Computed values

DFT (PBEsol) run on Hf₂Zr₃SiCN₃ [#44] finished: DOS within ~0.4 eV of EF = 0.306 states/eV per atom
DFT (r2SCAN) run on ordered In₀.₅Ga₀.₅Te [#10] finished: DOS within ~0.4 eV of EF = 0.417 states/eV per atom
vdW-DF run on HfMoSe₃Te [#156] finished: DOS within ~0.4 eV of EF = 0.398 states/eV per atom
rev-vdW-DF2 run on NiCuAl3 [P-3m1] finished: DOS within ~0.4 eV of EF = 0.198 states/eV per atom
DFT-LDA run on Hf₃Ge₂ [#127] finished: DOS within ~0.4 eV of EF = 0.651 states/eV per atom
r2SCAN+D3(BJ) run on HfSSe [#187], substitutional Cl impurity at the Se site (ClSe), substituted fraction x = 1/8 (remark: doubtful) finished: DOS within ~0.4 eV of EF = 0.226 states/eV per atom
r2SCAN+rVV10 run on HfWN₂ [#187], substitutional Nb impurity at the W site (NbW), doped with 11.1% niobium finished: DOS within ~0.4 eV of EF = 0.125 states/eV per atom
DFT (PBEsol) run on CoPt2Ni [Cmmm], Fe substituting for Co, 25% Fe finished: DOS within ~0.4 eV of EF = 1.220 states/eV per atom, spin polarization near EF = -43.16 %, net μ_spin per cell = 14.56 Bohr magnetons, max. atomic spin moment ms = 3.010 Bohr magnetons
DFT-LDA run on FeMo [#221] finished: DOS within ~0.4 eV of EF = 1.200 states/eV per atom, spin polarization near EF = 34.15 %, max. atomic spin moment ms = 1.763 Bohr magnetons
revPBE run on TiNbAlC [#164] finished: DOS within ~0.4 eV of EF = 0.340 states/eV per atom
DFT (PBE) run on ordered Si₂.₅Ge₀.₅C₂ [#8] finished: DOS within ~0.4 eV of EF = 0.096 states/eV per atom
r2SCAN+D3(BJ)-ATM run on beta-AuSe, substitutional Hg impurity at the Au site (HgAu) (4-fold site), substituted fraction x = 1/16 (remark: doubtful: it relaxed to a cell whose proportions differ from the given one's by over 8%) finished: DOS within ~0.4 eV of EF = 0.127 states/eV per atom
DFT-LDA run on RuIrO₄ [#65], substitutional P impurity at the O site (PO) (next to 2 Ir and 1 Ru), -1.5% (100) epitaxial strain ({110} in tetragonal indexing), dopant fraction 1/16 finished: DOS within ~0.4 eV of EF = 0.519 states/eV per atom
DFT (PBEsol) run on CsErS₄ [#125] (remark: not the ground state) finished: DOS within ~0.4 eV of EF = 0.862 states/eV per atom, spin polarization near EF = -77.77 %, max. atomic spin moment ms = 2.686 Bohr magnetons
rev-vdW-DF2 run on TiSeTe [#187], substitutional P impurity at the Te site (PTe), substituted fraction x = 1/8 finished: DOS within ~0.4 eV of EF = 0.703 states/eV per atom
DFT (r2SCAN) run on Hf₄CN₃ [#221], substitutional Ge impurity at the C site (GeC), substituted fraction x = 1/4 finished: DOS within ~0.4 eV of EF = 0.284 states/eV per atom
DFT (PBEsol) run on YCo₂Ge₂ [#139], substitutional Ni impurity at the Co site (NiCo), substituted fraction x = 1/10 finished: DOS within ~0.4 eV of EF = 0.742 states/eV per atom, spin polarization near EF = 2.17 %, net μ_spin per cell = 0.666 Bohr magnetons, max. atomic spin moment ms = 0.104 Bohr magnetons
DFT (PBEsol) run on Ti₅C₂N₃ [#12], neutral C monovacancy (VC), supercell of 30 atoms finished: DOS within ~0.4 eV of EF = 0.337 states/eV per atom
DFT (r2SCAN) run on TaMoN₂ [#156] finished: DOS within ~0.4 eV of EF = 0.315 states/eV per atom
DFT (PBEsol) run on Te₅Se₃ [#139] finished: DOS within ~0.4 eV of EF = 0.586 states/eV per atom, highest Γ-point phonon frequency of the simulation cell = 154.7 cm^-1
DFT (r2SCAN) run on Ta₃NbC₂S₄, freestanding sheet finished: DOS within ~0.4 eV of EF = 0.261 states/eV per atom, E_mix (reference: Nb₂CS₂ and Ta₂CS₂ sheets of the same type) = -2.873 meV/atom
DFT (r2SCAN) run on FePd [#166], neutral Fe antisite on the Pd site (FePd), supercell of 32 atoms finished: DOS within ~0.4 eV of EF = 0.815 states/eV per atom, spin polarization near EF = -67.15 %, net μ_spin per cell = 57.18 Bohr magnetons, max. atomic spin moment ms = 3.276 Bohr magnetons
LAK run on NaPt₃B [#191] finished: DOS within ~0.4 eV of EF = 0.269 states/eV per atom
WC run on CoAg [#166] finished: DOS within ~0.4 eV of EF = 1.118 states/eV per atom, spin polarization near EF = -72.03 %, max. atomic spin moment ms = 1.718 Bohr magnetons
SCAN run on NbWAlC [#187] finished: DOS within ~0.4 eV of EF = 0.429 states/eV per atom
DFT (PBEsol) run on Zr₂CSn MAX phase, neutral interstitial C (Cᵢ), supercell of 32 atoms finished: DOS within ~0.4 eV of EF = 0.364 states/eV per atom
DFT (PBEsol) run on Pd [#225], neutral C at an interstitial site (Cᵢ), supercell of 27 atoms (remark: doubtful) finished: DOS within ~0.4 eV of EF = 1.324 states/eV per atom
revPBE run on CSi₇ [#38] finished: DOS within ~0.4 eV of EF = 0.106 states/eV per atom
r2SCAN+D3(BJ)-ATM+SOC run on TaMoS₃Te [#156] (remark: doubtful) finished: DOS within ~0.4 eV of EF = 0.357 states/eV per atom
DFT (PBEsol) run on W2MoGe2Si4 [Cm] finished: DOS within ~0.4 eV of EF = 0.172 states/eV per atom
DFT-LDA run on Pt₃Ni₅Si₈ [#8], neutral Si antisite on the Ni site (SiNi) (site 2 of 4), supercell of 32 atoms finished: DOS within ~0.4 eV of EF = 0.304 states/eV per atom
r2SCAN+rVV10 run on shandite-type Co₃Sn₂S₂ finished: DOS within ~0.4 eV of EF = 0.344 states/eV per atom, spin polarization near EF = 60.12 %, max. atomic spin moment ms = 0.425 Bohr magnetons; vs measured: ordered moment 0.3 μB (rhombohedral shandite, for Co, earlier transport measurements as cited)